In experiments on unstrained NbRhSn (F-43m), the volume is 19.21 Å³/atom (diffraction). NbRhSn half-Heusler (under uniaxial strain of +0.75% in the [111] direction) was studied in r2SCAN meta-GGA, where its atomic volume equals 19.6 Å³ per atom.
Within r2SCAN meta-GGA, trichromium silicide in Fm-3m, no. 225 (under uniaxial strain of +0.8% in the [001] direction) (remark: doubtful) is found to have a net spin moment of 0.50 Bohr magnetons per atom.
Zn2CdAl2 in I4/mmm was studied in HSE06 hybrid DFT, where its electronic density of states near the Fermi level (within about 0.2 eV) equals 0.266 states/eV per atom.
Within HSEsol, indium bismuthide in P4/nmm, no. 129 is found to have a calculated bandgap of 0.00 eV.
Within HSE06 hybrid DFT, MoN<sub>3</sub>Ta<sub>2</sub> in R32, no. 155 (under uniaxial strain of +2% in the [0001] direction) is found to have an electronic density of states near the Fermi level (within about 0.2 eV) of 0.336 states/eV per atom, an E<sub>strain</sub> of 9.365 meV/atom and an axial stress under uniaxial loading (tensile positive) of 14.12 GPa.
Within HISS, HLaS<sub>2</sub> in P2<sub>1</sub>/m, no. 11 (under uniaxial strain of -1% in the [100] direction) is found to have a calculated bandgap of 3.73 eV.
Within GGA-PBEsol, Mg2C3 in C2/m (+1.5% biaxial strain in the (100) plane) is found to have a lowest ω<sub>opt</sub>(Γ) (< 0 if imaginary) of 217.0 cm^-1.
Within GGA-PBEsol, Ti2S in P63/mmc (on the lattice of Zr2S) is found to have a (ρλ)_c of 19.95 10⁻¹⁶ Ω m².
sinoite (disilicon dinitride oxide) was studied in GLLB-SC, where its calculated bandgap equals 8.15 eV.
C<sub>2</sub>O<sub>6</sub>SrZn in R-3, no. 148 was studied in r2SCAN+D3(BJ), where its ΔE<sub>f</sub> equals -2.04 eV/atom.
Within GGA-PBEsol, Li4SrAs2 in R-3m is found to have a lowest ω<sub>opt</sub>(Γ) (< 0 if imaginary) of 88.52 cm^-1, an ε<sub>∞</sub> (isotropic average) of 8.591, an average κ<sub>L</sub> at 300 K of 3.429 W/m-K, a κ<sub>ph</sub>(300 K) perpendicular to the c axis of 3.740 W/m-K, a phonon thermal conductivity along the c-axis at 300 K of 2.805 W/m-K and a directionally averaged lattice thermal conductivity at 300 K without isotope scattering of 3.451 W/m-K.
Within GGA-PBEsol, AuBaZn<sub>3</sub> in I4mm, no. 107 is found to have a bulk modulus of 59 GPa.